{"compound": "GdTaO4", "space_group": "P2/c", "observed": "volume 12.61 Å³/atom (diffraction)", "method": "r2SCAN+rVV10", "cell volume per atom [Å3/atom]": 12.5}
{"compound": "CaRh3Ga2", "space_group": "P6/mmm, hexagonal", "method": "DFT-r2SCAN", "cell volume per atom [Å3/atom]": 17.1}
{"compound": "MgWO4", "space_group": "Cmmm, orthorhombic", "observed": "MgWO4 (P2/c): volume 11.00 Å³/atom (diffraction)", "method": "DFT-r2SCAN", "cell volume per atom [Å3/atom]": 11.1}
{"compound": "Ba3PtGa2", "space_group": "Pnma, orthorhombic", "method": "DFT-r2SCAN", "cell volume per atom [Å3/atom]": 34.7}
{"compound": "TbRhSb", "space_group": "Pnma, orthorhombic", "method": "DFT-r2SCAN", "cell volume per atom [Å3/atom]": 21.2}
{"compound": "Zr5Sb3", "space_group": "Pnma, orthorhombic", "method": "r2SCAN+rVV10", "cell volume per atom [Å3/atom]": 22.6}
{"compound": "Zr3AsO", "space_group": "Cmcm, orthorhombic", "method": "DFT-r2SCAN", "cell volume per atom [Å3/atom]": 16.6}
{"compound": "Bi3ScO6", "space_group": "R-3, rhombohedral", "method": "DFT-r2SCAN", "cell volume per atom [Å3/atom]": 16.1}
{"compound": "Si7C", "space_group": "P-43m, cubic", "method": "B3LYP", "cell volume per atom [Å3/atom]": 17.7}
{"compound": "Ti24Al6BC18", "space_group": "P-62m, hexagonal", "system": "NM calculation", "method": "DFT-r2SCAN", "cell volume per atom [Å3/atom]": 11.9}
{"compound": "Bi2MgO5", "space_group": "Pbca", "method": "r2SCAN+rVV10", "cell volume per atom [Å3/atom]": 13.5}
{"compound": "CdPd7Se16O40", "space_group": "P-1, triclinic", "method": "HSE06+D3", "cell volume per atom [Å3/atom]": 14.4}
{"compound": "aurivilliusite (Hg2OI)", "observed": "volume 25.21 Å³/atom (diffraction)", "method": "DFT-r2SCAN", "cell volume per atom [Å3/atom]": 26.1}
{"compound": "NiSnTeO6", "space_group": "P-31c, trigonal", "method": "r2SCAN+U", "cell volume per atom [Å3/atom]": 11.0}
{"compound": "Lu24Cu23SbO72", "space_group": "P-1, triclinic", "method": "r2SCAN+U", "cell volume per atom [Å3/atom]": 10.9}
{"compound": "Ta2Ru", "space_group": "I4/mmm, tetragonal", "method": "DFT-r2SCAN", "cell volume per atom [Å3/atom]": 16.5}
{"compound": "verbeekite (PdSe2)", "observed": "PdSe2 (Pbca): volume 21.20 Å³/atom (diffraction)", "method": "DFT-r2SCAN", "cell volume per atom [Å3/atom]": 21.0}
{"compound": "CsNdS2", "space_group": "P6_3/mmc, hexagonal", "method": "r2SCAN+rVV10", "cell volume per atom [Å3/atom]": 30.8}
{"compound": "Zr6CoAs2", "space_group": "P-62m, hexagonal", "method": "r2SCAN+rVV10", "cell volume per atom [Å3/atom]": 19.2}
{"compound": "Cu2CdSiTe2Se2", "space_group": "C2, monoclinic", "method": "DFT-r2SCAN", "cell volume per atom [Å3/atom]": 25.1}
{"compound": "La2NiBi", "space_group": "Pnma, orthorhombic", "method": "DFT-r2SCAN", "cell volume per atom [Å3/atom]": 29.3}
{"compound": "Mg3Ag6Ga", "space_group": "P4mm, tetragonal", "method": "DFT-r2SCAN", "cell volume per atom [Å3/atom]": 17.6}
{"compound": "Ba2Sr6Ni", "space_group": "Fm-3m, cubic", "method": "r2SCAN+rVV10", "cell volume per atom [Å3/atom]": 50.7}
{"compound": "CaBe2N2", "space_group": "P-3m1, trigonal", "observed": "CaBe2N2 (I4/mcm): volume 10.64 Å³/atom (diffraction)", "method": "DFT-r2SCAN", "cell volume per atom [Å3/atom]": 9.1}